First-principles data

When MoSSe [P-6m2] (+4.5% shear strain between [11-20] and [1-100]) is calculated with SevenNet-0+D3(BJ) (machine-learned potential) (remark: without LO-TO splitting), the highest-frequency Γ mode without LO–TO splitting is 434 cm-1. Experimentally, MoSSe (Janus 2H-type monolayer, P3m1) has a highest zone-centre phonon of 444 cm⁻¹ (monolayer, 10 K, Raman).
We ran GGA-PBE on zincblende AlSb (-1% uniaxial strain along [111]) and found that its volume is 30.1 Å^3/atom. In the lab, unstrained AlSb (F-43m) shows a volume of 28.86 Å³/atom (diffraction).
When MnFeCo₃Ni₃ [R-3m] (+1.5% biaxial strain in the (0001) plane) is calculated with GGA-PBEsol, the calculated band gap is 0.00 eV.
When alpha-Zr [P6₃/mmc] (+2% uniaxial strain along [11-20]) is calculated with GGA-PBE, the avg. transverse strain ε_T is -0.644 %.
We ran HSE on rutile NiF2 [P42/mnm] and found that its calculated smallest valence-to-conduction band gap at the same k-point is 5.992 eV and its maximum local spin moment is 1.783 Bohr magnetons. When it is measured, the band gap is 9.0 eV and the ordered moment is 2 μB (tetragonal, for Ni, 23 K).
We ran GGA-PBEsol on CdSnO₃ [C2/m] (+1% biaxial strain in the (010) plane) (remark: doubtful) and found that its directionally averaged hole effective mass (harmonic mean) is 4.118 m0.
When Cu2CdMnCl6 [R3] is calculated with GGA-PBEsol, the effective mass of electrons is 0.60 m0.
We ran GGA-PBE on CdPbAs₂ [P-4m2] (at 4 GPa) and found that its volume is 28.8 Å^3/atom.
When ZrVMoSi₆ [P2] (+1.6% biaxial strain in the (001) plane) is calculated with RPBE, the DOS within ~0.2 eV of E_F is 0.380 states/eV per atom.
When an atomically thin sheet of LiGaSSe (on the lattice of InGaSSe) is calculated with GGA-PBE (remark: doubtful), the electron affinity χ is 3.28 eV.
We ran PET-OMat-S (machine-learned potential) on cubic SrHfO₃ and found that its total energy with respect to the I4/mcm structure is 27.94 meV/atom.
When ZnGaS₂Cl [P2/m] (at 4.5 GPa) is calculated with GGA-PBE, the calculated smallest valence-to-conduction band gap at the same k-point is 1.168 eV.
When zinc-blende AlAs [F-43m] (+1.5% uniaxial strain along [001]) is calculated with GGA-PBE (remark: without LO-TO splitting), the highest-frequency Γ mode without LO–TO splitting is 345 cm-1. In experiments on unstrained AlAs (zinc blende, F-43m), the highest zone-centre phonon is 363 cm⁻¹ (Raman).
When BeSnAs₂ [R3m] is calculated with GGA-PBEsol, the volume is 22.0 Å^3/atom.
We ran HSEsol on Na₂O [Pn-3m] (on the lattice of Ag2O) and found that its calculated smallest valence-to-conduction band gap at the same k-point is 2.014 eV.
When cubic diamond (C) is calculated with DFT-LDA, the incompressibility is 463 GPa. When it is measured, the bulk modulus is 442 GPa (diamond, isothermal).